Q: What does PET-OMat-S (machine-learned potential) give for orthorhombic PdNiSi2 [Pmm2] (remark: doubtful)?
A: The volume per atom is 13.0 Å³ per atom.

Q: What does DFT (PBEsol) give for α-Si3N4 [P31c] (-3% biaxial strain in the (0001) plane) (remark: doubtful)?
A: The strain energy is 29.41 meV/atom.

Task: estimate the DFT (PBE) result for LuTaO4 [Cmmm].
Answer: ρ 8.972 g/cc, nearest-neighbor distance averaged over all atoms 2.028 angstrom, cell parameter a 6.857 angstrom, length of lattice vector b 7.071 angstrom, c 3.206 angstrom and mean distance d_avg of the 6 nearest atoms from the Lu site 2.198 angstrom
When LuTaO4 (phase not stated) is measured, the density is 9.75 g/cm³.

Task: estimate the MACE-MPA-0 (machine-learned potential) result for monoclinic Li8SrMgB4O12 [P2/m] (remark: without LO-TO splitting).
Answer: highest-frequency Γ mode without LO–TO splitting 1335 cm⁻¹

Q: What does GFN1-xTB (tight binding) give for 8H-silicon carbide [P63mc] (ε_biax = +1.6% in the (0001) plane)?
A: The electron effective mass is 0.55 mₑ.
Experimentally, unstrained SiC (α, P63mc) has an electron mass of 0.6 m_e (averaged effective mass).

Task: estimate the DFT (PBE) result for Ta2W3MoN6 [Amm2].
Answer: enthalpy of formation -0.47 eV atom⁻¹

Q: What does DFT (PBE) give for tetragonal manganese dioxide [P42nm] (ε_biax = -2% in the (001) plane)?
A: The net spin moment is 0.00 μ_B/atom.

Q: What does PET-OMAD-S (machine-learned potential) give for tetragonal Al4NP2Sb [P-4m2]?
A: The elastic stiffness c44 is 49.33 GPa, the Poisson's ratio from the Hill-averaged bulk and shear moduli is 0.323, the empirically estimated Vickers hardness is 5.402 GPa, the longitudinal sound velocity v_l (polycrystalline) is 6.386 km/s, the polycrystalline transverse sound velocity is 3.268 km/s and the Debye temperature (elastic) is 408.9 K.

Task: estimate the DFT (r2SCAN) result for orthorhombic Lu2TaNbO8 [Immm].
Answer: longest Ta bond length in the first coordination shell 2.037 angstrom

Task: estimate the WC result for trigonal IrPtO4 [P-3m1] (ε_biax = -0.8% in the (0001) plane).
Answer: calculated band gap 0.00 eV

Q: What does DFT (PBEsol) give for ZnSnO3 [R32] (started as R3) (remark: without LO-TO splitting)?
A: The highest-frequency Γ mode without LO–TO splitting is 642 cm⁻¹.

Task: estimate the SevenNet-0 (machine-learned potential) result for defect chalcopyrite CdGa2Te4 [I-4].
Answer: volume per atom 33.5 Å³ per atom
When CdGa2Te4 (I-4) is measured, the volume is 31.32 Å³/atom (diffraction).

Q: What does DFT (PBE) give for monoclinic MoNbTi2O8 [C2/m] (under biaxial strain of -3% in the (010) plane, other dimensions fixed)?
A: The density of electronic states g(E) within roughly 0.4 eV on either side of the Fermi level is 0.409 states/eV per atom, the spin polarization near the Fermi level is 18.74 % and the largest local spin magnetic moment μ_spin is 1.102 μ_B.

Q: What does HSE06@PBE give for orthorhombic CsYCdSe3 [Cmcm] (ε_biax = +2% in the (010) plane)?
A: The calculated direct gap E_g,dir is 2.947 eV.
Experiment gives CsYCdSe3 (Cmcm) an optical gap of 2.54 eV (for light along the 11.1 Å axis, at an unstated temperature, by optical absorption, on a single crystal).

Q: What does DFT (PBEsol) give for sellaite (magnesium fluoride) (starting from the rutile prototype)?
A: The calculated band gap is 6.64 eV.
Measurements on MgF2 (P42/mnm) find a band gap of 12.2 eV.

Task: estimate the MACE-MPA-0 (machine-learned potential) result for orthorhombic HfSnSe4 [Imma].
Answer: volume per atom 27.9 Å³ per atom

Q: What does DFT (PBEsol) give for TiO2 [P6222]?
A: The electron effective mass is 1.15 mₑ.
In the lab, TiO2 (anatase, I41/amd) shows an electron mass of 1 m_e (smallest effective mass, slightly oxygen-deficient).

Task: estimate the PET-OMAD-S (machine-learned potential) result for Al6P5N [P31m] (+2.4% biaxial strain in the (0001) plane).
Answer: strain energy 12.94 meV/atom and mean biaxial stress (tension positive) 4.561 GPa

Task: estimate the DFT (r2SCAN) result for orthorhombic WTiS4 [Imma] (pressure: 15 GPa).
Answer: cell parameter a 6.337 angstrom, length of lattice vector b 6.619 angstrom, c 9.113 angstrom, ρ 6.255 g/cc, nearest-neighbor distance averaged over all atoms 2.363 angstrom and shortest S–neighbor distance in the first coordination shell 2.362 angstrom

Q: What does DFT (PBE) give for a sheet of LaOBiS2?
A: The electron affinity χ is 4.34 eV.

Q: What does HSE06@PBE give for tetragonal YInN2 [P4/nmm] (uniaxially strained by +1.6% along [110])?
A: The calculated direct gap E_g,dir is 1.884 eV.

Q: What does DFT (PBE) give for karrooite (magnesium dititanate) [Cmcm] (ε_biax = +1% in the (001) plane)?
A: The strain energy is 2.318 meV/atom and the mean biaxial stress (tension positive) is 3.420 GPa.

Q: What does DFT (PBEsol) give for hexagonal NiCu [P-6m2] (ε_biax = -1% in the (0001) plane) (remark: doubtful)?
A: The volume per atom is 10.7 Å³ per atom.

Task: estimate the SevenNet-l3i5 (machine-learned potential) result for trigonal W3MoCrN5 [P3m1].
Answer: min. optical phonon freq. at Γ (imag. as negative) 22.91 cm⁻¹